SCAN gives RhAl3 (Pm-3m) a V/N of 14.1 Å3/atom.

DFT (r2SCAN) predicts that In2SnSe (I-42d) has a V/N of 33.1 Å3/atom.

PET-OMat-S (machine-learned potential) predicts that Au2ZnSiTe4 (I-4) has a V/N of 30.1 Å3/atom.

Experiment gives unstrained TiSe2 (P-3m1) a volume of 21.80 Å³/atom (diffraction). rVV10 gives 1T-titanium(IV) selenide (+3.6% [11-20] uniaxial strain) a V/N of 22.8 Å3/atom.

DFT (r2SCAN) gives MgHgS2 (P-4m2) (-3% [100] uniaxial strain) a V/N of 24.0 Å3/atom.

DFT-PBEsol predicts that Mg3ZnSTe3 (Pmm2) has a V/N of 29.0 Å3/atom.

In experiments on unstrained PtS (P42/mmc), the volume is 18.36 Å³/atom (diffraction). DFT (r2SCAN) predicts that platinous sulfide (P42/m) (-3% [110] uniaxial strain) has a V/N of 17.0 Å3/atom.

MACE-MPA-0 (machine-learned potential) predicts that GaAlNP (R3m) (at 4 GPa) has a V/N of 15.2 Å3/atom.